First-principles data

Calculations on Mn4VO5 [I4/m] (start: HSE06) with spin-polarised G₀W₀@HSE06 yield an energy of the lowest unoccupied d state relative to the CBM (G0W0 on HSE06) of 1.86 eV.
With DFT-r2SCAN, we obtain for a CuNbPtS$_4$(101) slab [I-4, tetragonal] (remark: may be polar) a surface energy of 0.5 J/m2.
Calculations on a NaYS$_2$(10-14) slab [R-3m, rhombohedral] with DFT-r2SCAN yield an ionization potential of 5.4 eV.
Calculations on KAlSiSe$_4$ [I222, orthorhombic] with r2SCAN+rVV10 yield a formation energy from the elements of -1.0 eV atom⁻¹.
Calculations on La$_4$CuTi$_2$O$_{11}$ [P4/mmm, tetragonal] with DFT-HSE06 yield a computed band gap of 2.5 eV.
Calculations on Co2GaTaS6 [R-3m] with r2SCAN+rVV10 (remark: the magnetic order is undecided) yield a magnetization M of 0.1 Bohr magnetons per atom.
With r2SCAN+U, we obtain for LaCu$_2$O$_4$ [C2/c, monoclinic] an energy gain of the most stable altermagnetic configuration over the lowest non-altermagnetic one of -0.9 meV per magnetic atom.
Calculations on LuAl3O6 [C2/c] with r2SCAN+rVV10 yield a formation energy from the elements of -3.5 eV atom⁻¹.
Calculations on La$_3$InO$_6$ [R-3, rhombohedral] with DFT-r2SCAN yield a magnetization M of 0.0 Bohr magnetons per atom.
With the learned potential PET-MAD, at its own relaxed structure and not DFT's, we obtain for Bi$_2$Pd$_3$S$_6$ [C2/m, monoclinic] a volume after relaxation with a machine learning potential of 21.26 Å3/atom, a ML-potential energy of formation for structures optimised with the same potential of -0.391 eV atom⁻¹ and a machine-learned force field energy above the hull of competing phases at MLFF-optimised geometries of 63 meV atom⁻¹.
With r2SCAN+rVV10, we obtain for a W$_3$As$_4$Se$_{12}$(11-26) slab [P31m, trigonal] (remark: may be polar) a surface energy of 0.5 J/m2.
Calculations on ScIrO$_4$ [I4$_1$md, tetragonal] with DFT-HSE06 yield a computed direct band gap of 1.34 eV.
Calculations on Ba$_2$Sm$_2$ZnNiMnFeO$_{10}$ [P-4m2, tetragonal] with r2SCANh (remark: 4f moments left out) yield a largest local moment of 3.73 μ_B and an E(lowest non-FM order) − E(FM) of -90 meV per magnetic atom.
With r2SCAN+U, we obtain for SrZnNiO3 [Pmmm] a V/N of 12 Å3/atom.
Calculations on CsCN [R3m, rhombohedral] with diffusion Monte Carlo on cohesion (with LDA's fixed nodes) yield an E$_{coh}$ (DMC) of 4.82 eV atom⁻¹.
In the lab, SrZrO3 (Pnma) shows a bulk modulus of 157 GPa (powder, quoted from McKnight et al. and Knight and Bull). With DFT-r2SCAN, we obtain for orthorhombic perovskite SrZrO$_3$ [Pnma, orthorhombic] a B$_0$ of 160 GPa.
With r2SCAN+rVV10, we obtain for ZnSnSiO$_5$ [Pnma, orthorhombic] a computed band gap of 2.8 eV.
Calculations on CrGa$_4$Ge [P222$_1$, orthorhombic] with DFT-r2SCAN yield a computed band gap of 0.0 eV.
Calculations on LiNi(SO$_4$)F [P-1, triclinic] with r2SCAN+U yield a V/N of 11 Å3/atom.
Calculations on BaWF$_8$ [Pmmn, orthorhombic] with DFT-r2SCAN yield a formation energy from the elements of -3.3 eV atom⁻¹.
With diffusion Monte Carlo on cohesion (with LDA's fixed nodes), we obtain for AlB3C3 [R-3c] an E$_{coh}$ (DMC) of 6.36 eV atom⁻¹.
With DFT-r2SCAN, we obtain for Ba$_2$Mn$_3$Sb$_2$O$_2$ [I4/mmm, tetragonal] (remark: not an altermagnet) a current spin polarization along the optimal direction of 0.00 %, a largest altermagnetic splitting between spin-up and spin-down bands of 0.00 eV and an average altermagnetic spin splitting of 0.000 eV.
Calculations on NiTiMoO$_6$ [P-1, triclinic] with r2SCAN+U yield a ρ of 4.34 g/cm³ and a formation energy with respect to competing phases of 105 meV atom⁻¹.
With DFT-PBEsol, we obtain for VCo$_2$Ni$_6$Si$_2$ [Immm, orthorhombic] (remark: the magnetic order is undecided) a magnetization M of 0.0 Bohr magnetons per atom.